Simulation summary

- RuAsSe (P21), +1% biaxial strain in the (001) plane: GGA-PBEsol atomic volume 17.6 Å³ per atom
- tetragonal Nb-Mn compound Nb<sub>8</sub>Mn (I4/mmm): GGA-PBEsol electronic DOS in a window of about ±0.2 eV centered on the Fermi energy 1.157 states/eV per atom, Hill shear modulus 31.72 GPa, modulus of elasticity (Hill average) 90.17 GPa, C<sub>11</sub> 277.8 GPa, C<sub>12</sub> 140.8 GPa, C<sub>13</sub> 149.9 GPa
- monoclinic Sc<sub>4</sub>GeSe<sub>3</sub> (P2/c): OFR2 (remark: doubtful: it includes the strain energy of another functional's geometry) ΔH<sub>f</sub> -1.58 eV atom⁻¹
- tetragonal Sc<sub>2</sub>MnFeIr<sub>2</sub>Al<sub>2</sub> (P-4m2): rVV10 B<sub>0</sub> 145 GPa
- orthorhombic titanium vanadium oxide TiVO<sub>4</sub> (Pmc2<sub>1</sub>): LDA (remark: doubtful: it includes the strain energy of another functional's geometry) ΔH<sub>f</sub> -2.99 eV atom⁻¹
- C10H15N3O8 (P1): rVV10 atomic volume 8.5 Å³ per atom [experiment: volume = 8.78 Å³/atom (291 K, diffraction)]
- triclinic Li<sub>2</sub>Ba<sub>7</sub>Cd<sub>2</sub>P<sub>12</sub>O<sub>40</sub> (P-1): GGA-PBEsol static ε<sub>r</sub> 9.1
- NaCl-type NpTe: PBEsol+SOC net magnetization 1.90 μB/atom
- tetragonal V-Mo compound V<sub>5</sub>Mo<sub>3</sub> (P4/mmm), under uniaxial strain of +2.4% in the [001] direction, other dimensions fixed: r²SCAN (remark: doubtful) ΔE vs. the undeformed cell 8.134 meV/atom
- Sn2SeTe (Pmn21): r2SCAN+rVV10 effective mass of electrons 0.22 m_0
- Sr2CrSbO6 (C2/m), spins 120° spiral: AM05+U largest on-site spin moment 2.888 μ_B, relative energy (ferromagnetic start = 0) 4.487 meV per Cr atom [experiment: Sr2CrSbO6 (P-1): ordered moment = 2.368 μB (for Cr, 2 K, neutron powder diffraction)]
- orthorhombic scandium sulfide Sc<sub>2</sub>S<sub>3</sub> (Fddd), +1.6% axial strain in the [001] direction: GGA-PBEsol calculated direct band gap 0.816 eV [experiment: unstrained Sc2S3 (Fddd): band gap = 2.8 eV]
- cubic Hf-Zn compound HfZn<sub>7</sub> (Fm-3m): r²SCAN electronic DOS in a window of about ±0.2 eV centered on the Fermi energy 0.541 states/eV per atom, Hill shear modulus 29.01 GPa, modulus of elasticity (Hill average) 78.82 GPa, C<sub>11</sub> 111.0 GPa, C<sub>12</sub> 83.60 GPa, C<sub>44</sub> 47.72 GPa
- Sr4Hf3RuO12 (P4/mmm), on the lattice of Ba4Hf3RuO12: GGA-PBEsol electronic DOS in a window of about ±0.4 eV centered on the Fermi energy 0.193 states/eV per atom, spin polarisation in the vicinity of the Fermi level -7.32 %, largest on-site spin moment 1.045 μ_B
- cubic AsTe (Fm-3m): SCAN electronic DOS in a window of about ±0.2 eV centered on the Fermi energy 0.481 states/eV per atom, average band velocity magnitude at E<sub>F</sub> 16.28 10⁵ m/s
- trigonal Li<sub>14</sub>P<sub>2</sub>N<sub>6</sub>O<sub>3</sub> (P-3), +2.4% (0001) biaxial strain: r²SCAN (remark: doubtful) directionally averaged hole effective mass (harmonic mean) 2.656 m_0